Calculated properties

## NiPt5Zn4 (P4/mmm)
DFT (PBEsol) results
lowest optical phonon at the zone centre (negative if imaginary): 42.92 cm⁻¹

## K2MnCl4Br2 (I4/mmm), ε_[001] = +1.2%, uniaxial
HSE06 hybrid DFT results
net magnetic moment: 0.3 μB/atom

## Ga2B2N3As (P3m1)
r2SCAN+rVV10 results
lattice constant a: 2.626 Å
lattice constant c: 16.99 Å
density: 4.551 g/cm³
mean distance to the nearest neighbour: 1.873 Å
shortest distance from As to its first shell of neighbours: 1.924 Å
longest distance from As to its first shell of neighbours: 1.924 Å

## Ta2Ag (Fmmm)
r2SCAN+rVV10 results
formation energy: 0.1 eV/atom

## Cu2NbVO6 (R3), -4.5% uniaxial strain along [0001], other dimensions held
HSE06 hybrid DFT results
calculated smallest direct gap: 1.879 eV
energy relative to the unstrained cell: 10.81 meV/atom
uniaxial stress, positive in tension: -6.774 GPa

## BaCa3O4 (Cmmm)
r2SCAN meta-GGA results
bulk modulus: 101 GPa

## Mo2WCo5Ni4 (Pmm2), pressure: 2 GPa
TM results
density of states within about 0.4 eV of the Fermi level: 1.149 states/eV per atom

## BaCaHf2O6 (P4/mmm)
GW (G₀W₀@HSE06) results
calculated band gap: 5.9 eV

## Mo3Ru4Zn (R-3m)
PET-OMat-S (machine-learned potential) results
volume: 15 Å³/atom

## C2H6N4Se2 (P21/c)
rVV10 results
formation energy: 0.1 eV/atom

## Nb3WO6 (R3)
mBEEF results
remark: doubtful: it includes the strain energy of another functional's geometry
formation energy: -2.1 eV/atom

## Ag5GaAs (P4/mmm)
AM05+SOC results
calculated band gap: 0.0 eV

## La2Lu2Ge2O (I4/mmm)
DFT (PBEsol) results
elastic constant C33: 150.1 GPa
elastic constant C44: 30.93 GPa
Poisson's ratio (Hill average): 0.264
longitudinal speed of sound in a polycrystal: 4.194 km/s
transverse speed of sound in a polycrystal: 2.374 km/s
elastic Debye temperature: 278.0 K

## Hf4C3O (R-3m)
HSE06 hybrid DFT results
calculated band gap: 0.0 eV

## C6Br6 (P21/c), -0.75% (100) biaxial strain
HSE06+D3 results
calculated band gap: 3.6 eV

## CsSe3Cl (R3m)
MACE-MPA-0 (machine-learned potential) results
remark: doubtful: it relaxed to a cell whose proportions differ from the given one's by over 8%
volume: 45 Å³/atom

## ZrRuCo4 (F-43m), +1% (001) biaxial strain
SevenNet-0 (machine-learned potential) results
energy relative to the unstrained cell: 1.600 meV/atom
mean in-plane stress, positive in tension: 1.980 GPa

## Zr2AuGa3 (R-3m)
PET-OMat-S (machine-learned potential) results
formation energy: -0.5 eV/atom

## MnAl2TiO6 (R3)
LC-ωPBE results
remark: not the ground state
calculated band gap: 8.8 eV

## Cd5Hg2Se2Te5 (R3m)
HSE06 hybrid DFT results
remark: doubtful: it includes the strain energy of another functional's geometry
formation energy: -0.5 eV/atom

## TeO3 (R-3c), -0.8% uniaxial strain along [0001]
TPSSh results
calculated smallest direct gap: 2.542 eV

## La3AuO6 (P2/m)
r2SCAN meta-GGA results
shear modulus (Hill average): 39.93 GPa
Young's modulus (Hill average): 108.1 GPa
Poisson's ratio (Hill average): 0.354
longitudinal speed of sound in a polycrystal: 4.819 km/s
transverse speed of sound in a polycrystal: 2.292 km/s

## CS2 (carbon bisulfide) (Cmce), pressure: 4 GPa
DFT-LDA results
remark: without LO-TO splitting
highest zone-center phonon frequency: 1547 cm-1
experimental value: CS2 (Cmce) at ambient pressure: highest zone-centre phonon 1530 cm⁻¹ (ATR infrared)

## AlAsO4 (aluminum orthoarsenate) (C2)
r2SCAN meta-GGA results
volume: 15 Å³/atom
experimental value: AlAsO4 (P3121): volume 13.61 Å³/atom (173 K, diffraction)